Simulation summary

Task: estimate the TPSSh result for Rb4Al3In3 (Imm2).
Answer: calculated E_gap 0.45 eV

Q: What does DFT (r2SCAN) give for a neutral N interstitial in HfZr2MoN4 (P3m1) (32-atom cell)?
A: The near-Fermi-level density of states (DOS, window half-width ≈ 0.4 eV) is 0.331 states/eV per atom.

Task: estimate the r2SCAN+SOC result for a neutral Sc vacancy in ScPd5Si (P4/mmm) (28-atom cell).
Answer: near-Fermi-level density of states (DOS, window half-width ≈ 0.4 eV) 0.356 states/eV per atom

Q: What does SG4 give for palladium on the silver site (Pd_Ag) in Nb2MoRu4Ag (P4/mmm) (1/4 substitution)?
A: The near-Fermi-level density of states (DOS, window half-width ≈ 0.4 eV) is 0.939 states/eV per atom.

Q: What does r2SCAN+D4 give for Cd4ZnS4Te (R3m)?
A: The calculated HOMO-LUMO energy gap ΔEHL is 0.130 eV.

Task: estimate the DFT (r2SCAN) result for Ti2CSb(11-20) surface (P63/mmc) (d_slab = 8.0 Å).
Answer: surface energy γ 1.68 J/m^2

Task: estimate the hybrid DFT (HSE06) result for BaNiGa2(10-10) surface (R-3m) (d_slab = 3.6 Å).
Answer: calculated E_gap 0.00 eV

Q: What does hybrid DFT (HSE06) give for ruthenium on the silicon site (Ru_Si) in orthorhombic MgSiN2 (Pna21) (1/8 substitution)?
A: The calculated largest energy gap near the Fermi level is 2.405 eV and the calculated HOMO-LUMO energy gap ΔEHL is 2.405 eV.
Experimentally, undoped MgSiN2 (wurtzite-type superstructure, orthorhombic, Pna21) has a band gap of 5.6 eV (powder, X-ray absorption and emission spectroscopy).

Q: What does PBEsol+DMFT give for iron on the chromium site (Fe_Cr) in hexagonal Cr2N (16.7% Fe-doped)?
A: The largest screened d-shell local moment in the paramagnetic phase is 1.226 Bohr magnetons and the maximum equal-time d-shell moment is 2.193 Bohr magnetons.

Q: What does LC-ωPBE give for chlorine on the oxygen site (Cl_O) (2-fold site) in KN2O2SF5 (P21/m) (1/8 substitution) (remark: doubtful)?
A: The calculated largest energy gap near the Fermi level is 7.768 eV.

Task: estimate the BEEF-vdW result for the (10-10) surface of NbCo (P63/mmc) (4.3 Å film) (remark: doubtful: it includes the strain energy of another functional's geometry).
Answer: surface energy γ 2.74 J/m^2

Q: What does DFT (r2SCAN) give for the (010) surface of Ca5MnP4 (Cm) (8.1 Å film) (remark: not the ground state)?
A: The magnetic moment is 0.40 μ_B/atom.

Task: estimate the DFT (r2SCAN) result for Ag3Rh3Co6Al4 (Cm).
Answer: average volume per atom 13.4 Å3/atom

Q: What does hybrid DFT (HSE06) give for a (001)-cut slab of Ba3Sr (~14 Å slab cut parallel to {110} of the cubic parent structure, with Hg occupying the outermost Ba sites)?
A: The calculated E_gap is 0.00 eV.

Q: What does PBEsol+DMFT give for the (010) surface of CoPt5 (Cmmm) (17.4 Å film)?
A: The largest screened d-shell local moment in the paramagnetic phase is 1.832 Bohr magnetons and the maximum equal-time d-shell moment is 2.022 Bohr magnetons.

Task: estimate the DFT-PBEsol result for neutral antisite niobium on the aluminum sublattice (Nb_Al) in Nb6PtAl (Pm-3) (supercell size: 32 atoms).
Answer: near-Fermi-level density of states (DOS, window half-width ≈ 0.4 eV) 1.086 states/eV per atom

Task: estimate the hybrid DFT (HSE06) result for lead on the aluminum site (Pb_Al) in RhCuAl2 (Fm-3m) (1/16 substitution).
Answer: near-Fermi-level density of states (DOS, window half-width ≈ 0.4 eV) 0.304 states/eV per atom

Q: What does HISS+SOC give for a neutral sulfur-site vacancy (V_S) (site 1 of 3) in a sheet of Hf2PtS3Se3 (supercell size: 27 atoms)?
A: The calculated largest energy gap near the Fermi level is 0.933 eV and the calculated HOMO-LUMO energy gap ΔEHL is 0.933 eV.

Q: What does DFT-PBEsol give for HfTi3Bi2P2(11-20) surface (P3m1) (d_slab = 5.5 Å)?
A: The E_vac − EF is 4.25 eV.

Q: What does DFT-PBEsol give for NdAlSi2 (P-3m1)?
A: The near-Fermi-level density of states (DOS, window half-width ≈ 0.4 eV) is 1.654 states/eV per atom, the spin polarization near the Fermi level is 81.56 % and the maximum spin magnetic moment on a single atom is 3.199 Bohr magnetons.

Q: What does DFT-PBEsol give for a neutral strontium-site vacancy (V_Sr) in RaSrBr4 (R-3m) (supercell size: 24 atoms) (remark: doubtful: the moment doesn't fit the electron count, so bands are partly filled on this k-mesh)?
A: The net spin magnetization integrated over the cell is 1.749 Bohr magnetons and the maximum spin magnetic moment on a single atom is 0.130 Bohr magnetons.

Task: estimate the r2SCAN+SOC result for Zr3Ta2C5(100) surface (C2/m) (d_slab = 14.0 Å).
Answer: near-Fermi-level density of states (DOS, window half-width ≈ 0.2 eV) 0.377 states/eV per atom

Task: estimate the HSE03 result for a neutral antimony-site vacancy (V_Sb) in Ti6CoSb2 (P-62m) (supercell size: 27 atoms).
Answer: near-Fermi-level density of states (DOS, window half-width ≈ 0.4 eV) 0.859 states/eV per atom

Task: estimate the hybrid DFT (HSE06) result for Sc2Zr2O7(010) surface (C2/m) (d_slab = 13.3 Å).
Answer: calculated min. direct gap 5.538 eV

Q: What does BEEF-vdW give for Zn substituting for Mo in beta-MoB2 (R-3m) (1 in 8)?
A: The substitution energy E_sub is 2.93 eV.

Q: What does evGW@r2SCAN give for HfTiPd4O12 (C2/m)?
A: The calculated E_gap is 2.37 eV.

Task: estimate the hybrid DFT (HSE06) result for sodium on the strontium site (Na_Sr) in tetragonal SrTiO3 (I4/mcm) (1/8 substitution).
Answer: calculated largest energy gap near the Fermi level 3.161 eV, calculated HOMO-LUMO energy gap ΔEHL 0.000 eV and maximum spin magnetic moment on a single atom 0.060 Bohr magnetons
Experimentally, undoped SrTiO3 (perovskite, I4/mcm) has a band gap of 3.26 eV (single crystal, 3 K, optical absorption).

Q: What does DFT (r2SCAN) give for Sr2NiCuP2(11-20) surface (P-6m2) (d_slab = 4.0 Å)?
A: The E_vac − EF is 2.84 eV.

Task: estimate the PET-OMat-S (machine-learned potential) result for Ti2Nb4Mo8AlAg (C2/m).
Answer: Hill-averaged shear modulus GH 43.13 GPa, Hill Young's modulus EH 120.0 GPa, max. Γ phonon freq. (computed cell) 309.4 cm^-1, ΔH_mix relative to TiNb2Mo4Al (R-3m) and TiNb2Mo4Ag (R-3m) -1.373 meV/atom, polycrystalline Poisson's ratio ν (Hill average) 0.391 and aggregate compressional wave velocity VP 5.276 km/s

Q: What does r2SCAN+SOC give for V4W(11-20) surface (R-3m) (d_slab = 8.5 Å)?
A: The surface energy γ is 2.81 J/m^2.

Q: What does r2SCAN+rVV10 give for TiRuCoAl(110) surface (F-43m) (d_slab = 10.4 Å)?
A: The calculated E_gap is 0.00 eV.

Q: What does DSH give for Ba2SrCaSe2S2 (P2/m)?
A: The calculated E_gap is 3.66 eV.